Q: What does r2SCAN+D4 give for C18H15NO2 [P21] (at 1.5 GPa)?
A: The atomic volume is 8 Å3/atom.
Experimentally, C18H15NO2 (P21) at ambient pressure has a volume of 9.53 Å³/atom (193 K, diffraction).

Q: What does MACE-MPA-0 (machine-learned potential) give for Mn3NiPt4 [Cmmm]?
A: The atomic volume is 15 Å3/atom.

Q: What does DFT (r2SCAN) give for tetragonal perovskite strontium stannate (-3.6% uniaxial deformation along [110], cell otherwise fixed)?
A: The median optical transition energy E_med is 9.948 eV, the strain energy per atom is 17.07 meV atom⁻¹ and the uniaxial stress (+ tensile, − compressive) is -11.40 GPa.

Q: What does PET-OMAD-S (machine-learned potential) give for AlInS2 [Cm]?
A: The atomic volume is 23 Å3/atom.

Q: What does hybrid DFT (HSE06) give for GeIn4Ti5 [P4/mmm]?
A: The density of states within about 0.2 eV of the Fermi energy is 0.423 states/eV per atom.

Task: estimate the MACE-MPA-0 (machine-learned potential) result for silicon pyrophosphate [P63/m].
Answer: atomic volume 12 Å3/atom
When SiP2O7 (P21/c) is measured, the volume is 10.88 Å³/atom (diffraction).

Q: What does r2SCAN+D3(BJ) give for C7H4Br2O [P21/m]?
A: The effective mass of electrons is 6.85 m_e.

Task: estimate the hybrid DFT (HSE06) result for FeNb6Sn2 [P-62m].
Answer: calculated band gap E_g 0.0 eV

Q: What does DFT (r2SCAN) give for Ir8Re [I4/mmm]?
A: The theoretical density is 22.35 g/cm³, the average nearest-neighbor distance ⟨d_NN⟩ is 2.677 Å, the length of lattice vector a is 8.163 Å, the lattice parameter c is 3.845 Å and the Re-site bond length averaged over the 12 nearest neighbours is 2.691 Å.

Task: estimate the PET-MAD-S 1.6 (machine-learned potential) result for HfO16Ti7 [P1] (+2% uniaxial deformation along [001], cell otherwise fixed).
Answer: strain energy per atom 3.690 meV atom⁻¹ and uniaxial stress (+ tensile, − compressive) 5.400 GPa

Q: What does optB88-vdW give for CuMg3RhY3Zn [P-62c] ([1-100], [11-20] shear strain component = +3.38%)?
A: The density of states within about 0.4 eV of the Fermi energy is 0.725 states/eV per atom.

Task: estimate the DFT (PBEsol) result for Al2LaO6Y [P4/mmm].
Answer: atomic volume 10 Å3/atom

Task: estimate the PET-MAD-S 1.6 (machine-learned potential) result for GeHf2C2Sn [I-4m2] (remark: doubtful: it relaxed to a cell whose proportions differ from the given one's by over 8%).
Answer: formation energy per atom 0.2 eV atom⁻¹

Q: What does optB88-vdW give for GaPSi [R3m]?
A: The bulk modulus B is 78 GPa.

Task: estimate the DFT (PBEsol) result for Al2Ni3PdTi2 [P3m1] (ε_[1-100] = +1%, uniaxial).
Answer: density of states within about 0.2 eV of the Fermi energy 0.712 states/eV per atom, strain energy per atom 0.802 meV atom⁻¹ and uniaxial stress (+ tensile, − compressive) 1.952 GPa

Task: estimate the SevenNet-l3i5 (machine-learned potential) result for Ti2Ag2ZnF14 [C2/m].
Answer: softest optical mode frequency at q = 0 (negative if unstable) 45.12 cm-1

Task: estimate the HSE06+D3 result for C4H9N [P21/c] ([100], [010] shear strain component = +6.75%) (remark: doubtful: the cell may not be fully relaxed).
Answer: calculated band gap E_g 5.6 eV

Task: estimate the DFT (PBEsol) result for Hf7Mo [P4/mmm].
Answer: formation energy per atom 0.1 eV atom⁻¹

Task: estimate the HSEsol result for Co6NiTa2V2 [P3m1] (-4.5% biaxial strain in the (0001) plane, other dimensions held).
Answer: calculated band gap E_g 0.0 eV

Task: estimate the DFT (r2SCAN) result for Ge3SnTe4 [Pmmm] (under 2 GPa pressure).
Answer: length of lattice vector a 4.237 Å, length of lattice vector b 6.011 Å, lattice parameter c 8.501 Å, theoretical density 6.496 g/cm³, average nearest-neighbor distance ⟨d_NN⟩ 2.968 Å and smallest first-neighbour distance of germanium 2.929 Å

Q: What does DFT (PBEsol) give for Ruddlesden-Popper barium orthostannate [I4/mmm]?
A: The bulk modulus B is 110 GPa.

Q: What does hybrid DFT (HSE06) give for CoGeMn2 [P4/mmm] (+1.5% (001) biaxial strain) (remark: doubtful: it relaxed to a cell whose proportions differ from the given one's by over 8%)?
A: The magnetic moment is 2.6 Bohr magnetons per atom.
Experimentally, unstrained CoGeMn2 (F-43m) has a saturation moment per atom of 0.7475 μB (polycrystal, 5 K, SQUID).

Q: What does M06-SX give for LiSbS2 [Pnma]?
A: The calculated direct band gap is 2.683 eV and the median optical transition energy E_med is 5.398 eV.

Task: estimate the DFT (PBEsol) result for As2Cr2O5Sc2Sr3 [I4/mmm] (at the lattice parameters of Ba3Sc2Cr2As2O5).
Answer: average nearest-neighbor distance ⟨d_NN⟩ 2.320 Å and mean first-shell distance at the Sr site 2.847 Å

Task: estimate the DFT (PBEsol) result for Al4GaMn5 [P4/mmm] (remark: without LO-TO splitting).
Answer: highest phonon wavenumber at q = 0 (without LO–TO splitting) 345 cm-1

Task: estimate the DFT (r2SCAN) result for wurtzite ZnS [P63mc] (+2.4% shear strain between [1-100] and [11-20]).
Answer: effective mass of electrons 0.20 m_e
As measured, unstrained ZnS (P63mc) has an electron mass of 0.28 m_e (experimental value quoted from Madelung's 1992 compilation).

Task: estimate the hybrid DFT (HSE06) result for L12 Pd3Sn ((001) biaxial strain, ε_∥ = -3%, ε_⊥ = 0).
Answer: strain energy per atom 32.30 meV atom⁻¹ and average of the two in-plane principal stresses (tension taken as positive) -12.50 GPa

Task: estimate the hybrid DFT (HSE06) result for CdHg3S4 [P-43m] (+3% biaxial strain in the (110) plane).
Answer: calculated band gap E_g 0.6 eV

Q: What does DFT (r2SCAN) give for F3InNb [Pm-3m]?
A: The atomic volume is 16 Å3/atom.

Task: estimate the PET-OMat-S (machine-learned potential) result for Sc5Co [C2/m] (+1% biaxial strain in the (001) plane).
Answer: strain energy per atom 1.530 meV atom⁻¹ and average of the two in-plane principal stresses (tension taken as positive) 1.116 GPa

Task: estimate the SevenNet-0 (machine-learned potential) result for GeIn2MgO8Sb2 [Cm] (remark: doubtful: it relaxed to a cell whose proportions differ from the given one's by over 8%).
Answer: atomic volume 16 Å3/atom

Task: estimate the DFT (PBEsol) result for Ni3Pd [Imm2] (collinear AFM, moments changing sign from one (100) plane to the next).
Answer: magnetic moment 0.0 Bohr magnetons per atom
In the lab, Ni0.75Pd0.25 (alloy, Fm-3m) shows a saturation moment per atom of 0.59 μB.